Calculated properties

Within rSCAN, rock-salt LaP (at 2 GPa) is found to have an atomic volume of 27 Å³/atom. As measured, LaP (Fm-3m) at ambient pressure has a volume of 27.34 Å³/atom (diffraction).
Within GGA-PBE, VGa2 (P6/mmm) is found to have an atomic volume of 15 Å³/atom.
Sn (P6₃/mmc) was studied in LDA, where its atomic volume equals 34 Å³/atom. Measurements on Sn (I41/amd) find a volume of 27.06 Å³/atom (298 K, diffraction).
Within GGA-PBEsol, MgAl2S4 (Fd-3m) is found to have an atomic volume of 19 Å³/atom. Measurements on MgAl2S4 (Pnma) find a volume of 19.10 Å³/atom (diffraction).
Within GGA-PBEsol, Al (Fm-3m) (at 15 GPa) is found to have an atomic volume of 14 Å³/atom. Measurements on Al (Fm-3m) at ambient pressure find a volume of 16.60 Å³/atom (diffraction).
SiC (P-6m2) was studied in GGA-PBEsol, where its atomic volume equals 11 Å³/atom. Measurements on SiC (R3m) find a volume of 10.34 Å³/atom (diffraction).
ordered BaTe₀.₂₅S₀.₇₅ (Pm-3m) was studied in PET-OMAD-S (machine-learned potential), where its atomic volume equals 35 Å³/atom.
Within optB88-vdW, RuO₂ (P4₂/mnm) (at 1.5 GPa) is found to have an atomic volume of 11 Å³/atom. In experiments on RuO2 (P42/mnm) at ambient pressure, the volume is 10.46 Å³/atom (diffraction).
hcp Cd (+1.6% uniaxial deformation along [0001]) was studied in r²SCAN, where its atomic volume equals 22 Å³/atom. Experiment gives unstrained Cd (P63/mmc) a volume of 21.59 Å³/atom (diffraction).
macedonite (TiPbO₃) was studied in MACE-MPA-0 (machine-learned potential) (remark: doubtful: it relaxed to a cell whose proportions differ from the given one's by over 8%), where its atomic volume equals 14 Å³/atom. In experiments on it, the volume is 12.68 Å³/atom (298 K, diffraction).
Within PBEsol+D3, antifluorite Na₂Te is found to have an atomic volume of 31 Å³/atom. In experiments on Na2Te (Fm-3m), the volume is 32.60 Å³/atom (diffraction).
GaScYN₃ (P3m1) was studied in GGA-PBEsol, where its atomic volume equals 12 Å³/atom.
cubic CaF₂ (at 8 GPa) was studied in GGA-PBEsol, where its atomic volume equals 12 Å³/atom. Experiment gives CaF2 (Fm-3m) at ambient pressure a volume of 13.59 Å³/atom (diffraction).
AgZnN (F-43m) was studied in MACE-MPA-0 (machine-learned potential), where its atomic volume equals 14 Å³/atom.
Mg₂SrN₂ (P-3m1) was studied in GGA-PBEsol, where its atomic volume equals 14 Å³/atom.
Within PET-OMat-S (machine-learned potential), VTa₂N₃ (P-6m2) is found to have an atomic volume of 10 Å³/atom.
zinc-blende AlAs (under biaxial strain of +2% in the (111) plane) was studied in GGA-PBEsol, where its atomic volume equals 24 Å³/atom. Measurements on unstrained AlAs (F-43m) find a volume of 22.67 Å³/atom (diffraction).
CuAu-ordered Ga₀.₅Al₀.₅N was studied in GGA-PBEsol, where its atomic volume equals 11 Å³/atom.
rock-salt LuS (Fm-3m) was studied in SevenNet-0 (machine-learned potential), where its atomic volume equals 19 Å³/atom. As measured, it has a volume of 18.82 Å³/atom (diffraction).
CsCl-type OsTi was studied in r²SCAN, where its atomic volume equals 15 Å³/atom. In experiments on OsTi (Pm-3m), the volume is 14.61 Å³/atom (diffraction).
Within r²SCAN, CoSc₂ (I4/mcm) is found to have an atomic volume of 18 Å³/atom. Measurements on it find a volume of 19.04 Å³/atom (diffraction).
Li (Fm-3m) (+1.2% biaxial strain in the (110) plane) was studied in r²SCAN, where its atomic volume equals 21 Å³/atom. As measured, unstrained Li (Fm-3m) has a volume of 21.35 Å³/atom (diffraction).
Within GGA-PBE, Nb2Si2C3 (I4/mmm) is found to have an atomic volume of 12 Å³/atom.
Within GGA-PBE, rock-salt TiN (-1.2% uniaxial deformation along [110]) is found to have an atomic volume of 10 Å³/atom. When unstrained TiN (Fm-3m) is measured, the volume is 9.51 Å³/atom (diffraction).
Within LDA, Ba₂NCl (R-3m) is found to have an atomic volume of 26 Å³/atom.
Zn₂Li₂PN (P-4m2) was studied in PET-OMAD-S (machine-learned potential), where its atomic volume equals 12 Å³/atom.
half-Heusler PtHfGe (F-43m) (+2.4% uniaxial deformation along [001]) was studied in GGA-PBEsol, where its atomic volume equals 19 Å³/atom.
rock-salt BaSe (Fm-3m) (-2% uniaxial strain along [111]) was studied in LDA+SOC, where its atomic volume equals 34 Å³/atom. In the lab, unstrained BaSe (Fm-3m) shows a volume of 35.94 Å³/atom (diffraction).
Within GGA-PBE, LuCsS₂ (R-3m) is found to have an atomic volume of 28 Å³/atom.
fluorite-type SrCl₂ (-3% uniaxial deformation along [111]) was studied in PET-OMat-S (machine-learned potential), where its atomic volume equals 29 Å³/atom. In experiments on unstrained SrCl2 (Fm-3m), the volume is 28.30 Å³/atom (diffraction).
Within LDA, GaAlP2 (P-4m2) is found to have an atomic volume of 20 Å³/atom.
Within GGA-PBE, hexagonal diamond Si (+1.5% uniaxial deformation along [11-20]) is found to have an atomic volume of 21 Å³/atom. As measured, unstrained Si (Fd-3m) has a volume of 20.02 Å³/atom (298 K, diffraction).